Relaxed structures from a DFT study of interstitial Pd in GaN (P63mc)

They can include metastable forms and reference structures, such as a clean host or a free molecule. Learned potentials proposed many of the starting structures, and made any amorphous part.

A periodic cell (Ga36N36Pd), relaxed in r2SCAN with forces of up to 0.18 eV/Å left:
73
Lattice="9.5516 0 0 4.7758 8.2719 0 0 0 10.3689" pbc="T T T"
Ga 4.784 4.568 0.001
Ga 9.556 7.344 0.001
Pd 9.529 0.909 0.974
N 3.193 1.801 1.941
N 6.357 1.804 1.943
N 4.778 4.554 1.943
N 7.974 4.554 1.936
N 11.133 4.552 1.93
N 9.552 7.319 1.946
N 6.399 7.284 1.983
N 12.705 7.279 1.98
Ga 4.776 0.885 2.575
Ga 3.18 3.641 2.569
Ga 6.375 3.642 2.572
Ga 4.777 6.389 2.588
Ga 7.981 6.384 2.583
Ga 11.124 6.381 2.583
Ga 1.69 0.864 2.718
Ga 7.856 0.863 2.723
Ga 9.554 3.713 2.667
N 9.553 1.863 2.794
N 4.784 0.891 4.523
N 3.195 3.655 4.518
N 6.369 3.654 4.521
N 4.782 6.403 4.536
N 7.975 6.417 4.525
N 11.14 6.417 4.527
N 1.682 0.852 4.681
N 7.885 0.853 4.68
N 9.558 3.76 4.667
Ga 9.559 1.828 4.932
Ga 3.238 1.835 5.19
Ga 6.328 1.834 5.194
Ga 4.781 4.569 5.171
Ga 7.925 4.608 5.171
Ga 11.191 4.607 5.173
Ga 6.384 7.285 5.183
Ga 9.557 7.333 5.18
Ga 12.733 7.284 5.185
N 3.232 1.844 7.121
N 6.329 1.844 7.125
N 4.779 4.568 7.126
N 7.899 4.621 7.104
N 11.207 4.617 7.106
N 6.365 7.284 7.115
N 9.553 7.337 7.14
N 12.744 7.285 7.117
N 9.556 1.851 7.209
Ga 1.666 0.855 7.599
Ga 7.898 0.857 7.606
Ga 9.552 3.805 7.553
Ga 4.78 0.903 7.801
Ga 3.197 3.662 7.783
Ga 6.36 3.663 7.784
Ga 4.779 6.395 7.776
Ga 7.957 6.428 7.796
Ga 11.15 6.427 7.794
Ga 9.574 1.997 9.407
N 9.557 3.86 9.541
N 1.679 0.888 9.558
N 7.904 0.889 9.566
N 4.787 0.909 9.742
N 3.186 3.661 9.73
N 6.382 3.659 9.731
N 4.782 6.394 9.719
N 7.958 6.437 9.736
N 11.153 6.436 9.735
Ga 3.177 1.818 10.355
Ga 6.397 1.816 10.356
Ga 7.967 4.594 10.354
Ga 11.149 4.594 10.35
Ga 6.364 7.349 10.363
Ga 12.747 7.339 10.36

A periodic cell (Ga36N36Pd, charge +1, atomic moments summing to 0.9 μB), relaxed in r2SCAN:
73
Lattice="9.5516 0 0 4.7758 8.2719 0 0 0 10.3689" pbc="T T T"
Ga 3.172 1.834 0.006
Ga 4.775 4.57 -0.001
Pd 9.614 0.611 0.906
N 6.37 1.826 1.943
N 4.779 4.569 1.94
N 7.986 4.562 1.942
N 11.156 4.588 1.939
N 9.573 7.338 1.942
N 3.187 1.816 1.956
N 6.437 7.276 1.995
N 12.755 7.364 1.955
N 9.579 1.853 2.527
Ga 4.781 0.902 2.576
Ga 3.19 3.656 2.583
Ga 6.376 3.668 2.574
Ga 9.576 3.715 2.645
Ga 4.802 6.389 2.598
Ga 8.016 6.385 2.602
Ga 11.151 6.425 2.578
Ga 7.878 0.939 2.743
Ga 1.706 0.87 2.754
N 4.779 0.904 4.523
N 3.198 3.661 4.53
N 6.37 3.671 4.519
N 4.793 6.414 4.538
N 7.988 6.421 4.542
N 11.153 6.429 4.518
N 9.563 3.709 4.62
N 1.644 0.879 4.686
N 7.925 0.896 4.675
Ga 9.565 1.838 5.128
Ga 3.228 1.841 5.204
Ga 6.323 1.854 5.181
Ga 4.782 4.58 5.178
Ga 7.942 4.598 5.165
Ga 11.183 4.605 5.16
Ga 6.391 7.296 5.193
Ga 9.568 7.348 5.178
Ga 12.746 7.3 5.169
N 3.201 1.839 7.142
N 6.303 1.857 7.106
N 4.772 4.575 7.13
N 7.913 4.607 7.101
N 11.185 4.605 7.098
N 6.368 7.302 7.134
N 9.557 7.346 7.132
N 12.74 7.287 7.102
N 9.534 1.845 7.218
Ga 7.85 0.854 7.587
Ga 9.551 3.798 7.614
Ga 1.643 0.864 7.657
Ga 4.766 0.907 7.799
Ga 3.188 3.667 7.781
Ga 6.356 3.67 7.778
Ga 4.776 6.402 7.767
Ga 7.969 6.422 7.765
Ga 11.143 6.42 7.765
N 7.825 0.873 9.528
Ga 9.456 1.961 9.476
N 1.631 0.9 9.646
N 9.549 3.804 9.594
N 4.757 0.91 9.744
N 3.18 3.665 9.729
N 6.375 3.666 9.728
N 4.785 6.406 9.718
N 7.997 6.406 9.708
N 11.127 6.406 9.712
Ga 6.438 7.263 10.347
Ga 12.693 7.31 10.3
Ga 6.358 1.825 10.355
Ga 7.963 4.583 10.367
Ga 11.146 4.58 10.362
Ga 9.56 7.347 10.367

A periodic cell (Ga36N36Pd, charge +2, atomic moments summing to 1.7 μB), relaxed in r2SCAN with forces of up to 0.11 eV/Å left:
73
Lattice="9.5516 0 0 4.7758 8.2719 0 0 0 10.3689" pbc="T T T"
Pd 6.734 5.564 1.508
N 7.999 4.092 1.757
N 6.352 1.78 1.924
N 9.554 1.824 1.943
N 11.13 4.622 1.946
N 12.676 7.372 1.947
N 6.254 7.527 1.94
N 3.19 1.88 1.954
N 4.757 4.62 1.953
N 9.56 7.403 1.956
Ga 7.96 0.923 2.588
Ga 1.584 1.048 2.636
Ga 4.775 0.968 2.607
Ga 9.624 3.624 2.623
Ga 3.148 3.699 2.613
Ga 11.118 6.45 2.615
Ga 6.302 3.488 2.713
Ga 4.648 6.529 2.681
Ga 8.013 6.913 2.858
N 7.955 0.941 4.532
N 3.18 3.707 4.541
N 9.55 3.71 4.546
N 4.77 0.942 4.551
N 1.593 0.959 4.564
N 6.36 3.686 4.591
N 4.764 6.473 4.583
N 11.13 6.464 4.554
N 7.955 6.504 4.665
Ga 6.371 1.829 5.214
Ga 3.191 1.875 5.203
Ga 9.532 1.86 5.185
Ga 4.757 4.628 5.197
Ga 7.96 4.617 5.189
Ga 11.148 4.633 5.192
Ga 12.711 7.39 5.211
Ga 6.324 7.412 5.255
Ga 9.591 7.403 5.266
N 6.356 1.828 7.138
N 9.537 1.84 7.114
N 3.186 1.86 7.138
N 4.759 4.619 7.128
N 7.954 4.602 7.137
N 11.148 4.622 7.124
N 12.714 7.372 7.147
N 6.351 7.378 7.181
N 9.545 7.367 7.187
Ga 6.338 3.671 7.715
Ga 9.578 3.673 7.709
Ga 4.763 0.937 7.8
Ga 7.954 0.932 7.783
Ga 1.587 0.966 7.756
Ga 3.174 3.695 7.765
Ga 7.947 6.441 7.758
Ga 11.139 6.445 7.8
Ga 4.747 6.45 7.767
N 9.637 3.638 9.646
N 4.761 0.921 9.743
N 7.964 0.934 9.733
N 1.605 0.987 9.698
N 3.178 3.693 9.719
N 6.342 3.652 9.656
N 7.957 6.422 9.749
N 11.133 6.446 9.747
N 4.759 6.462 9.721
Ga 8.031 4.463 10.117
Ga 6.333 7.462 10.246
Ga 6.359 1.835 10.338
Ga 4.752 4.598 10.289
Ga 9.556 1.841 10.362
Ga 3.194 1.868 10.363
Ga 11.152 4.612 10.355
Ga 9.545 7.362 10.365
Ga 12.718 7.371 10.366

A periodic cell (Ga70N70Pd, charge +2, atomic moments summing to 1.7 μB), relaxed in r2SCAN:
141
Lattice="9.5516 5.5146 -5.1844 3.1839 11.0292 5.1844 11.1435 -2.7573 5.1844" pbc="T T T"
N 7.969 4.59 -3.22
N 11.162 4.61 -3.244
N 9.547 7.357 -3.221
Ga 6.348 3.664 -2.653
Ga 9.592 3.662 -2.653
Ga 7.958 6.433 -2.616
Ga 11.134 6.435 -2.587
N 6.34 3.63 -0.705
N 9.643 3.614 -0.713
N 1.588 0.929 -0.64
N 12.743 3.673 -0.632
N 15.921 3.683 -0.623
N 7.967 6.413 -0.616
N 11.137 6.433 -0.631
N 14.316 6.428 -0.631
N 9.549 9.194 -0.637
N 12.73 9.185 -0.632
N 11.139 11.947 -0.647
Ga 8.033 4.443 -0.235
Ga 4.746 4.577 -0.071
Ga 6.332 7.444 -0.117
Ga 3.178 1.835 0.001
Ga 6.357 1.807 -0.015
Ga 9.578 1.799 0.001
Ga 12.736 1.832 -0.004
Ga 11.163 4.594 -0.005
Ga 14.325 4.589 0.01
Ga 17.515 4.593 0.005
Ga 12.731 7.347 0.016
Ga 15.912 7.318 0.033
Ga 9.558 7.363 -0.005
Ga 7.969 10.136 -0.007
Ga 11.142 10.118 -0.001
Ga 14.311 10.104 0.019
Ga 12.71 12.873 0.009
Pd 6.747 5.553 1.543
N 7.999 4.065 1.775
N 6.334 1.715 1.941
N 15.909 1.846 1.941
N 19.105 7.364 1.945
N 6.262 7.523 1.948
N 11.179 10.148 1.947
N 17.503 10.116 1.934
N 9.556 12.858 1.935
N 12.744 12.862 1.942
N 4.766 -0.954 1.961
N 3.18 1.835 1.957
N 9.581 1.767 1.952
N 12.732 1.841 1.95
N 1.59 4.598 1.952
N 4.753 4.585 1.952
N 11.135 4.602 1.95
N 14.318 4.602 1.958
N 17.511 4.603 1.968
N 9.612 7.44 1.957
N 12.733 7.352 1.962
N 15.91 7.352 1.964
N 7.97 10.138 1.951
N 14.325 10.104 1.954
N 15.905 12.865 1.976
Ga 4.729 0.858 2.609
Ga 7.976 0.878 2.599
Ga 11.171 0.887 2.599
Ga 14.321 0.923 2.576
Ga 9.645 3.577 2.614
Ga 3.136 3.652 2.617
Ga 12.739 3.674 2.594
Ga 15.906 3.681 2.569
Ga 11.161 6.432 2.618
Ga 14.323 6.434 2.604
Ga 20.685 6.44 2.592
Ga 17.512 6.457 2.568
Ga 12.741 9.189 2.601
Ga 15.917 9.195 2.588
Ga 19.092 9.201 2.584
Ga 6.34 9.344 2.619
Ga 9.604 9.301 2.606
Ga 14.321 11.934 2.6
Ga 17.507 11.948 2.594
Ga 7.959 11.98 2.59
Ga 11.155 11.974 2.595
Ga 15.911 14.696 2.608
Ga 6.296 3.437 2.704
Ga 4.651 6.504 2.677
Ga 8.049 6.944 2.842
N 14.308 0.912 4.535
N 9.551 3.681 4.54
N 12.726 3.679 4.546
N 15.902 3.685 4.533
N 17.514 6.491 4.517
N 3.188 9.193 4.55
N 12.736 9.19 4.548
N 15.923 9.199 4.535
N 19.101 9.201 4.533
N 7.946 11.939 4.541
N 11.149 11.948 4.547
N 14.341 11.927 4.541
N 17.51 11.949 4.539
N 9.556 -1.837 4.556
N 7.957 0.918 4.552
N 11.143 0.919 4.55
N 6.36 3.657 4.583
N 4.766 6.435 4.577
N 11.145 6.439 4.561
N 14.327 6.438 4.554
N 7.97 6.49 4.642
N 6.368 9.205 4.55
N 9.557 9.203 4.553
N 20.7 11.949 4.56
Ga 11.142 -0.914 5.189
Ga 9.551 1.834 5.184
Ga 12.726 1.843 5.183
Ga 7.963 4.596 5.176
Ga 11.142 4.603 5.196
Ga 14.306 4.606 5.181
Ga 6.327 7.386 5.239
Ga 12.741 7.361 5.198
Ga 15.907 7.378 5.178
Ga 4.771 10.13 5.182
Ga 7.963 10.115 5.204
Ga 11.159 10.115 5.201
Ga 14.332 10.101 5.183
Ga 17.51 10.116 5.176
Ga 20.69 10.108 5.173
Ga 19.096 12.868 5.173
Ga 22.288 12.871 5.185
Ga 9.609 7.39 5.263
N 11.129 4.603 7.14
N 14.278 4.618 7.134
N 12.727 7.357 7.147
N 15.892 7.39 7.13
N 11.148 10.088 7.146
N 14.327 10.101 7.133
N 17.508 10.118 7.13
N 9.558 7.358 7.18
Ga 12.701 3.678 7.777
Ga 11.149 6.433 7.798
Ga 14.312 6.459 7.782
Ga 9.554 9.195 7.801
Ga 12.742 9.188 7.786
Ga 15.912 9.22 7.778

A periodic cell (Ga36N36Pd, charge +3, atomic moments summing to 0.8 μB), relaxed in r2SCAN with forces of up to 0.17 eV/Å left:
73
Lattice="9.5516 0 0 4.7758 8.2719 0 0 0 10.3689" pbc="T T T"
Ga 9.552 7.361 0.023
Ga 12.705 7.371 0.004
Pd 6.755 5.61 1.338
N 7.964 4.106 1.73
N 6.35 1.775 1.925
N 9.546 1.841 1.94
N 11.159 4.633 1.948
N 6.237 7.519 1.929
N 3.205 1.895 1.954
N 4.881 4.668 1.964
N 9.544 7.392 1.973
N 12.676 7.37 1.953
Ga 7.956 0.919 2.594
Ga 4.78 0.965 2.625
Ga 1.588 1.079 2.634
Ga 9.633 3.649 2.612
Ga 3.177 3.711 2.619
Ga 11.116 6.46 2.635
Ga 6.344 3.484 2.72
Ga 4.652 6.551 2.704
Ga 7.978 6.933 2.861
N 7.953 0.938 4.53
N 3.192 3.712 4.535
N 9.55 3.718 4.534
N 4.766 0.932 4.562
N 1.597 0.957 4.557
N 6.368 3.681 4.598
N 4.761 6.476 4.6
N 11.123 6.468 4.569
N 7.935 6.494 4.654
Ga 6.37 1.819 5.218
Ga 3.197 1.878 5.205
Ga 9.527 1.861 5.169
Ga 4.766 4.628 5.203
Ga 7.962 4.614 5.198
Ga 11.156 4.636 5.19
Ga 12.704 7.392 5.221
Ga 6.319 7.413 5.267
Ga 9.574 7.391 5.275
N 6.35 1.81 7.139
N 9.532 1.836 7.1
N 3.186 1.861 7.138
N 4.762 4.617 7.132
N 11.154 4.619 7.121
N 7.954 4.591 7.159
N 9.521 7.348 7.211
N 6.345 7.378 7.204
N 12.703 7.371 7.154
Ga 1.584 0.979 7.743
Ga 6.326 3.649 7.703
Ga 9.595 3.662 7.695
Ga 4.755 0.928 7.801
Ga 7.953 0.929 7.782
Ga 3.178 3.694 7.765
Ga 4.729 6.445 7.761
Ga 7.925 6.424 7.763
Ga 11.134 6.439 7.803
N 6.334 3.627 9.645
N 9.668 3.627 9.637
N 4.751 0.905 9.746
N 7.967 0.932 9.735
N 1.61 1.017 9.689
N 3.187 3.698 9.725
N 4.747 6.462 9.718
N 11.123 6.447 9.751
N 7.929 6.389 9.878
Ga 8.04 4.378 10.057
Ga 6.281 7.515 10.203
Ga 6.351 1.812 10.339
Ga 4.758 4.595 10.274
Ga 9.554 1.84 10.36
Ga 3.204 1.877 10.365
Ga 11.164 4.62 10.358

A periodic cell (Ga70N70Pd, charge +3, atomic moments summing to 0.8 μB), relaxed in r2SCAN:
141
Lattice="9.5516 5.5146 -5.1844 3.1839 11.0292 5.1844 11.1435 -2.7573 5.1844" pbc="T T T"
N 7.968 4.585 -3.201
N 11.171 4.619 -3.247
N 9.536 7.352 -3.192
Ga 6.335 3.649 -2.669
Ga 9.609 3.655 -2.666
Ga 7.944 6.422 -2.619
Ga 11.141 6.441 -2.581
N 6.327 3.611 -0.724
N 9.668 3.597 -0.722
N 11.138 11.945 -0.652
N 1.582 0.937 -0.634
N 12.745 3.675 -0.631
N 15.924 3.689 -0.619
N 11.134 6.437 -0.628
N 14.315 6.431 -0.633
N 9.546 9.19 -0.635
N 12.74 9.192 -0.64
N 7.942 6.387 -0.493
Ga 8.038 4.359 -0.294
Ga 6.283 7.501 -0.153
Ga 4.747 4.576 -0.09
Ga 3.178 1.837 -0.001
Ga 6.349 1.79 -0.016
Ga 9.579 1.783 -0.003
Ga 12.737 1.835 -0.003
Ga 11.171 4.599 -0.005
Ga 14.325 4.594 0.008
Ga 17.515 4.598 0.009
Ga 15.908 7.323 0.03
Ga 9.57 7.369 0.022
Ga 12.734 7.351 0.012
Ga 7.976 10.148 -0.005
Ga 11.146 10.119 -0.005
Ga 14.319 10.109 0.02
Ga 12.707 12.872 0.006
Pd 6.781 5.6 1.378
N 7.945 4.063 1.751
N 6.331 1.709 1.936
N 15.904 1.848 1.941
N 4.858 4.631 1.95
N 11.131 4.609 1.946
N 19.118 7.371 1.942
N 6.247 7.508 1.941
N 7.967 10.132 1.949
N 11.176 10.138 1.943
N 17.504 10.121 1.934
N 9.555 12.847 1.928
N 12.744 12.857 1.938
N 4.765 -0.954 1.956
N 9.563 1.785 1.952
N 12.725 1.843 1.952
N 3.19 1.851 1.954
N 1.612 4.601 1.951
N 14.312 4.609 1.956
N 17.512 4.606 1.988
N 9.597 7.429 1.969
N 12.728 7.357 1.959
N 15.909 7.359 1.961
N 14.327 10.108 1.954
N 15.907 12.869 1.976
Ga 4.73 0.856 2.609
Ga 7.968 0.873 2.602
Ga 11.164 0.895 2.604
Ga 14.314 0.925 2.572
Ga 9.636 3.6 2.598
Ga 3.163 3.663 2.616
Ga 12.735 3.677 2.59
Ga 15.894 3.683 2.56
Ga 11.159 6.437 2.622
Ga 14.32 6.442 2.601
Ga 20.695 6.445 2.598
Ga 17.516 6.476 2.554
Ga 12.745 9.193 2.602
Ga 15.919 9.202 2.589
Ga 19.091 9.207 2.587
Ga 9.601 9.297 2.611
Ga 6.333 9.363 2.612
Ga 14.324 11.936 2.601
Ga 7.956 11.979 2.588
Ga 11.155 11.966 2.591
Ga 17.506 11.95 2.6
Ga 15.915 14.697 2.611
Ga 6.318 3.433 2.7
Ga 4.648 6.522 2.683
Ga 8.022 6.962 2.839
N 14.308 0.917 4.537
N 9.543 3.687 4.523
N 12.719 3.68 4.542
N 15.893 3.689 4.527
N 17.511 6.528 4.507
N 6.363 9.2 4.539
N 12.734 9.19 4.549
N 15.919 9.21 4.536
N 19.1 9.208 4.534
N 7.938 11.934 4.537
N 11.147 11.945 4.544
N 14.344 11.927 4.543
N 17.512 11.953 4.544
N 9.552 -1.834 4.565
N 7.956 0.921 4.555
N 11.14 0.919 4.557
N 6.361 3.66 4.576
N 4.764 6.438 4.577
N 11.138 6.44 4.561
N 14.324 6.442 4.551
N 7.954 6.482 4.624
N 3.186 9.196 4.554
N 9.551 9.199 4.554
N 20.701 11.954 4.563
Ga 11.134 -0.915 5.201
Ga 9.549 1.841 5.181
Ga 12.725 1.847 5.182
Ga 7.959 4.593 5.179
Ga 11.136 4.606 5.191
Ga 14.293 4.612 5.179
Ga 6.321 7.385 5.242
Ga 12.734 7.362 5.197
Ga 15.892 7.398 5.176
Ga 4.77 10.133 5.18
Ga 7.958 10.11 5.2
Ga 11.155 10.111 5.198
Ga 14.327 10.105 5.184
Ga 17.509 10.121 5.178
Ga 20.692 10.11 5.167
Ga 19.097 12.873 5.172
Ga 22.288 12.874 5.187
Ga 9.599 7.384 5.259
N 11.125 4.606 7.134
N 14.274 4.623 7.131
N 12.721 7.36 7.145
N 15.881 7.396 7.129
N 11.143 10.087 7.145
N 14.314 10.107 7.138
N 17.505 10.118 7.133
N 9.554 7.357 7.178
Ga 12.697 3.683 7.775
Ga 11.145 6.435 7.798
Ga 14.301 6.462 7.786
Ga 9.55 9.193 7.803
Ga 12.733 9.188 7.791
Ga 15.904 9.231 7.783
